BaSrCo$_{4}$P$_{8}$ (P4/mmm, tetragonal), at 6 GPa
functional: SOGGA
computed band gap: 0.0 eV

Si2CGe (Pmc21), -0.5% biaxial strain in the (100) plane
functional: DFT-r2SCAN
maximum distance from C to its first-shell neighbors: 1.992 Å
strain perpendicular to the (100) plane: 0.221 %

In$_{6}$GaAlN$_{8}$ (P3m1, trigonal), +1.2% biaxial strain in the (0001) plane
functional: DFT-PBEsol
atomic volume: 14 Å³ per atom

double perovskite Ba$_{2}$MgMoO$_{6}$
functional: DFT-r2SCAN
cell length a: 8.095 Å
D$_{calc}$: 6.147 g/cc
average distance from each atom to its closest neighbor: 2.136 Å
measured: a = 8.084 Å

UGa$_{2}$ (P6/mmm, hexagonal)
functional: DFT-r2SCAN
remark: doubtful: the cell's symmetry or starting geometry may have kept it from a lower structure
net spin moment: 0.9 μB/atom
measured: saturation moment per atom = 0.903 μB (AlB2 type, single crystal, 4.2 K)

silver chromium thiophosphate (AgCrP$_{2}$S$_{6}$) (P2/c, monoclinic), -1.2% uniaxial strain along [001]
functional: DFT-HSE06
remark: not the ground state
largest atomic spin magnetic moment: 2.881 μ_B

Mo3RuIrPt (Amm2, no. 38), uniaxially strained by +2.4% along [001]
functional: DFT (LDA)
density of electronic states g(E) within roughly 0.4 eV on either side of the Fermi level: 0.810 states/eV per atom

Pt$_{3}$CuNi$_{4}$ (Pmm2, orthorhombic)
functional: DFT-PBEsol
B$_{0}$: 237 GPa

Ti$_{3}$NbRu$_{3}$Co (Amm2, orthorhombic)
functional: DFT-PBEsol
ΔH$_{f}$: -0.5 eV per atom

ZrPd$_{3}$Si$_{5}$ (Imm2, orthorhombic)
functional: mBEEF
atomic volume: 17 Å³ per atom

Ca$_{2}$AgPt$_{3}$ (R$\bar{3}$m, rhombohedral)
functional: DFT-HSE06
atomic volume: 19 Å³ per atom

AgH$_{2}$OCl (Pmma, orthorhombic), -1% biaxial strain in the (001) plane
functional: PET-MAD-S 1.6 (machine-learned potential)
atomic volume: 14 Å³ per atom

Hf3ZrSb2As2 (P-3m1), P-3m1 order with 20% unlike pairs
functional: optPBE-vdW
computed band gap: 0.0 eV

MnHg3Se4 (P-43m), -0.5% biaxial strain in the (111) plane
functional: DFT-PBEsol
remark: doubtful: the differences between the cells may be largely numerical noise or rounding
μ$_{orb}$ of the most magnetic element: 0.013 μ_B

Ba$_{2}$CuAg$_{3}$O$_{4}$ (C2/m, monoclinic), +2.4% biaxial strain in the (001) plane
functional: CHGNet 0.3.0 (machine-learned potential)
strain energy E$_{s}$: 3.762 meV atom⁻¹
mean biaxial stress (tension positive): 1.440 GPa

UAuSb$_{2}$ (P4/nmm, tetragonal), +3% biaxial strain in the (001) plane, other dimensions held
functional: DFT-HSE06
density of electronic states g(E) within roughly 0.4 eV on either side of the Fermi level: 0.491 states/eV per atom